| crystal | symmetry | theory | atomic volume [Å³/atom] | lab value |
|---|---|---|---|---|
| FrAuS2 | Cmcm, no. 63 | r2SCAN+rVV10 | 38.2 | - |
| Hf2InSb3 | P-4m2, no. 115 | r²SCAN | 23.6 | - |
| PtAlTeO6 | P42nm | r²SCAN | 10.9 | - |
| YAg2 | Imma, no. 74 | r²SCAN | 21.9 | - |
| KNiIrF6 | Imma, no. 74 | r2SCAN+U | 14.9 | - |
| KOs2O6 | Fd-3m, no. 227 | r²SCAN | 14.3 | volume 14.25 Å³/atom (diffraction) |
| ScNiCu4 | F-43m, no. 216 | r²SCAN | 12.9 | - |
| Ca8AuBi5 | I-4, no. 82 | r2SCAN+rVV10 | 31.0 | - |
| W4Ni2C | Fd-3m | r²SCAN | 12.7 | - |
| BaPuS3 | Pnma, no. 62 | r2SCAN+rVV10 | 27.5 | - |
| YCoP | I4_1md, no. 109 | r²SCAN | 16.7 | - |
| FePd2Zn | P4/mmm | r²SCAN | 13.8 | - |
| Li3Y3PuSe8 | R-3m, no. 166 | r2SCAN+rVV10 | 24.4 | - |
| KGeF3 | P2_1/m, no. 11 | r2SCAN+rVV10 | 17.6 | - |
| LiCuScF6 | P42nm | r2SCAN+U | 11.4 | - |
| Pd3Au3Ga2 | P-62m, no. 189 | r²SCAN | 15.8 | - |